{"formula": "WMoGeSi3", "sg": "No. 38", "case": "(010)-oriented surface, 6.8-Å-thick slab", "xc": "DFT (PBE)", "workfunction [eV]": 4.4}
{"formula": "TaWTe4", "case": "sheet", "xc": "LDA+SOC", "workfunction [eV]": 5.1}
{"formula": "W2Co2CSe", "sg": "Pmn21", "case": "(100) surface, 5.7 Å film", "xc": "DFT (PBEsol)", "workfunction [eV]": 4.7}
{"formula": "GeSi3C3Sn", "sg": "No. 156", "case": "(11-20)-oriented surface, 8.4-Å-thick slab", "xc": "DFT (r2SCAN)", "workfunction [eV]": 4.8}
{"formula": "FeB-type HfSi", "sg": "No. 62", "case": "(100)-oriented surface, 3.4-Å-thick slab", "xc": "DFT (PBEsol)", "workfunction [eV]": 3.3}
{"formula": "PtNiGeSi", "sg": "No. 26", "case": "(010)-oriented surface, 11.8-Å-thick slab", "xc": "DFT (PBEsol)", "workfunction [eV]": 4.8}
{"formula": "bcc Fe", "case": "(110)-oriented surface, 9.8-Å-thick slab", "xc": "DFT (PBEsol)", "workfunction [eV]": 5.0, "lab value": "work function = 5.12 eV ((110) face)"}
{"formula": "Bi3SbTe6", "case": "Mg incorporated on the Bi sublattice (MgBi) (site 2 of 3) in a sheet, 1 out of 6", "xc": "DFT (PBEsol)", "remark": "doubtful", "workfunction [eV]": 5.2}
{"formula": "Ti", "sg": "No. 191", "case": "(0001)-oriented surface, 12.1-Å-thick slab", "xc": "DFT (PBE)", "workfunction [eV]": 3.3, "lab value": "Ti (P63/mmc): work function = 4.45 eV ((0001) face)"}
{"formula": "Ti5MoN6", "sg": "No. 12", "case": "(100)-oriented surface, 8.9-Å-thick slab", "xc": "DFT (PBEsol)", "workfunction [eV]": 3.5}
{"formula": "ZrN", "sg": "No. 194", "case": "(10-10)-oriented surface, 5.5-Å-thick slab", "xc": "rev-vdW-DF2", "workfunction [eV]": 3.6, "lab value": "ZrN (Fm-3m): work function = 3.9 eV"}
{"formula": "Zr3Si2", "sg": "No. 127", "case": "(100)-oriented surface, 3.6-Å-thick slab", "xc": "DFT (r2SCAN)", "workfunction [eV]": 3.6}